DFT results

| formula | symmetry | system | theory | remark | result | measured |
|---|---|---|---|---|---|---|
| Ge3 Si1 Sn2 | #156 | - | PBEsol | - | electronic density of states near the Fermi level (within about 0.2 eV) 0.063 states/eV per atom | - |
| NbAu3 | P4/nmm | on the lattice of VAu3 | MACE-MPA-0 (machine-learned potential) | doubtful: it relaxed to a cell whose proportions differ from the given one's by over 8%; without LO-TO splitting | highest phonon wavenumber at q = 0 (without LO–TO splitting) 189 cm⁻¹ | - |
| Cd1 S4 Zn3 | #115 | constrained to the CdZn3Se4 lattice | HSE12+SOC | - | theoretical lowest direct bandgap 2.591 eV | Cd0.25Zn0.75S (alloy, P63mc): band gap 3.2 eV (film, optical absorption) |
| Al2 Pd1 Ru1 | #225 | constrained to the Hf2RuPd lattice | r2SCAN | - | lowest optical-branch frequency at the BZ center (negative for an imaginary mode) 81.04 cm⁻¹ | - |
| Mg2 O8 Pb1 Sn1 Zn2 | #12 | - | HSE06 | - | electron band mass 0.28 m0 | - |
| BeSe | P-3m1 | - | GFN1-xTB (tight binding) | without LO-TO splitting | highest phonon wavenumber at q = 0 (without LO–TO splitting) 605 cm⁻¹ | BeSe (F-43m): highest zone-centre phonon 501 cm⁻¹ (film, Raman scattering) |
| Ir1 Mo1 | #65 | - | PBEsol | - | electronic density of states near the Fermi level (within about 0.2 eV) 0.824 states/eV per atom; average electron speed at the Fermi level 4.017 10⁵ m/s; Drude ħω_p (rms average over x, y and z) 5.639 eV; ρ × λ (directional average) 8.054 10⁻¹⁶ Ω m² | - |
| Au2 Br4 Cs1 Rb5 | #12 | - | r2SCAN | - | highest Γ-point phonon frequency of the simulation cell 90.44 cm⁻¹; formation energy referenced to the Immm phases of Rb3AuBr2 and Cs3AuBr2 2.492 meV per atom | - |
| Al2 Cu1 Ru1 | #65 | - | HSE06 | - | electronic density of states near the Fermi level (within about 0.2 eV) 0.304 states/eV per atom | - |
| Nb2 Pt1 S4 Se2 | #156 | - | rVV10 | - | lowest optical-branch frequency at the BZ center (negative for an imaginary mode) 22.65 cm⁻¹ | - |
| Cs2BaCd2Se4 | C2/m | +2.4% uniaxial strain along [100] | DD-RSH-CAM | - | theoretical lowest direct bandgap 3.111 eV | - |
| C1 Sb1 Sc2 | #194 | - | r2SCAN | - | electronic density of states near the Fermi level (within about 0.2 eV) 0.286 states/eV per atom | - |